Within r2SCAN, BaCu2HfS4 (I222, #23) is found to have a volume of 24 Å^3/atom.

wurtzite beryllium selenide (+3% biaxial strain in the (11-20) plane) was studied in PET-OMat-S (machine-learned potential), where its strain energy per atom equals 16.53 meV per atom and its average in-plane normal stress (+ tensile, − compressive) equals 4.823 GPa.

Within r2SCAN+rVV10, Ag2ScBO4 (I-4, #82) is found to have a calculated bandgap energy of 1.2 eV.

Within PBEsol, GeSi10C (P3m1, #156) (remark: without LO-TO splitting) is found to have a top zone-centre optical mode of 718 1/cm.

Within r2SCAN, ScIn3S6 (R3) (remark: without LO-TO splitting) is found to have a top zone-centre optical mode of 337 1/cm.

TaPt2 (Cmcm, #63) was studied in HSE06 (remark: doubtful: it includes the strain energy of another functional's geometry), where its E_f equals -0.9 eV per atom.

NbNi3 (Pmmn) (-0.8% biaxial strain in the (010) plane) was studied in r2SCAN, where its calculated bandgap energy equals 0.0 eV.

ZnHfO3 (R-3, #148) was studied in PBEsol, where its single-crystal elastic constant C33 equals 222.4 GPa, its single-crystal elastic constant C44 equals 26.65 GPa, its VRH Poisson's ratio equals 0.391, its polycrystalline longitudinal sound velocity equals 5.118 km/s, its transverse elastic wave velocity in the polycrystal equals 2.168 km/s and its θD from elastic constants equals 323.8 K.

Within PBEsol, AuPt2 (C2/m) is found to have a mean distance d_avg of the 12 nearest atoms from the Pt site of 2.808 Å.

CaBiAlO4 (C2/m, #12) was studied in LDA (remark: doubtful: it includes the strain energy of another functional's geometry), where its E_f equals -2.5 eV per atom.

In experiments on LaCo2Ge2 (I4/mmm), a = 4.11, c = 10.26 Å (powder X-ray diffraction). Within r2SCAN, LaCo2Ge2 (I4/mmm, #139) is found to have a mass density of 7.856 g/cm^3, a mean nearest-neighbor separation of 2.506 Å, a lattice parameter a of 4.025 Å, a lattice parameter c of 10.49 Å and a mean distance d_avg of the 4 nearest atoms from the Co site of 2.336 Å.

Within r2SCAN, MgAl2HfO6 (R3, #146) (on the lattice of MgGa2HfO6) (remark: without LO-TO splitting) is found to have a top zone-centre optical mode of 658 1/cm.

Ba2SbAsO6 (Fm-3m) was studied in r2SCAN, where its E_f equals -2.1 eV per atom.

Within PBEsol, AgRhPt2Al4 (P4mm, #99) is found to have a calculated bandgap energy of 0.0 eV.

AlGa3N2P2 (P3m1, #156) (on the lattice of AlGa3N2As2) was studied in MACE-MPA-0 (machine-learned potential), where its lowest zone-center optical phonon frequency (negative if imaginary) equals 66.36 1/cm.

Within PBEsol, CaY3Pt4Cd2 (C2) is found to have a mean density of states in a window of roughly ±0.4 eV centred on EF of 0.551 states/eV per atom, a VRH shear modulus G of 35.72 GPa, a Young's modulus E in the Hill approximation of 96.33 GPa, a highest phonon frequency at q = 0 for the cell used in the calculation of 225.8 1/cm, a ΔH_mix relative to Ca2Pt2Cd (Immm) and Y2Pt2Cd (Immm) of -1.080 meV per atom and a VRH Poisson's ratio of 0.348.

Within r2SCAN+SOC, RhCu5 (Cmmm, #65) is found to have an E_f of 0.0 eV per atom.

Within optB88-vdW, W4Si3Ge5 (Imm2, #44) is found to have a mean density of states in a window of roughly ±0.4 eV centred on EF of 0.239 states/eV per atom.

BaNi2Pb2O7 (I4/mmm) was studied in PBEsol+DMFT (remark: not the ground state), where its largest lasting magnetic moment of any d shell in the paramagnetic regime equals 1.887 μ_B and its highest instantaneous on-site magnetic moment of the d electrons equals 1.918 μ_B.

BaAlGaB2O7 (R3, #146) (-1.2% uniaxial strain along [11-20]) was studied in PBEsol, where its ε∞ (isotropic average) equals 2.632 and its static refractive index n(0) averaged over directions equals 1.622.

Within PBEsol, Ga3BAsBi3 (Cm, #8) is found to have an E_f of 0.2 eV per atom.

K2BaMo2O8 (R-3m) (+1% uniaxial strain along [1-100]) was studied in PBEsol, where its strain energy per atom equals 0.186 meV per atom and its stress along the uniaxial loading direction (positive for tension) equals 0.353 GPa.

Y2Sc2AlN5 (Immm, #71) was studied in PBEsol, where its VRH shear modulus G equals 124.2 GPa, its Young's modulus E in the Hill approximation equals 305.7 GPa, its VRH Poisson's ratio equals 0.231, its polycrystalline longitudinal sound velocity equals 8.407 km/s and its transverse elastic wave velocity in the polycrystal equals 4.972 km/s.

Within r2SCAN, ZnS (P3m1) (+3.6% shear strain between [0001] and [1-100]) is found to have a mean nearest-neighbor separation of 2.329 Å, a d_min(Zn–first shell) of 2.326 Å and a largest Zn–ligand distance in the first coordination shell of 2.343 Å.